Y2SeH4 in R-3m, no. 166
functional: GGA-PBEsol
average volume per atom: 12 A^3/atom

Fe5Ge in P4/mmm
functional: r2SCAN meta-GGA
bulk elastic modulus: 156 GPa

Sc4CoCu3 in P4/mmm, no. 123
functional: r2SCAN meta-GGA
bulk elastic modulus: 96 GPa

Pb4CdS4Te in I4/m, no. 87, -0.5% axial strain in the [100] direction
functional: MACE-MPA-0 (machine-learned potential)
E_strain: -0.108 meV/atom
stress along the uniaxial loading direction (positive for tension): -0.263 GPa

MgB2GeN4 in I-42m, no. 121
functional: mBJ
CBM effective mass: 0.64 m_0

Ru2RhAgAl6 in Amm2
functional: PET-OMat-S (machine-learned potential)
formation energy from the elements: -0.6 eV atom⁻¹

Mo2IrCo5 in Amm2, no. 38, +0.75% shear, axes [010] and [100]
functional: SCAN
density of states within about 0.2 eV of the Fermi energy: 0.546 states/eV per atom
spin polarization near the Fermi level: 18.68 %
maximum atom-resolved spin moment: 1.169 Bohr magnetons

WMo3S7Se in P3m1, no. 156
functional: r2SCAN meta-GGA
remark: doubtful: it includes the strain energy of another functional's geometry
formation energy from the elements: -0.9 eV atom⁻¹

Yb2O2S in P-3m1, no. 164, pressure: 12 GPa
functional: HSE06 hybrid DFT
average volume per atom: 14 A^3/atom

Ta6FeSb2 in P-62m, no. 189
functional: GGA-PBEsol
lowest optical-branch frequency at the BZ center (negative for an imaginary mode): 42.62 cm^-1

HgScAu in Cmcm, no. 63
functional: WC
calculated energy band gap: 0.0 eV

alpha-CdP2, biaxially strained by -1% in the (100) plane
functional: GLLB-SC
calculated smallest direct gap: 2.755 eV
lab value: unstrained CdP2 (P43212): band gap 2.06 eV (single crystal, 300 K)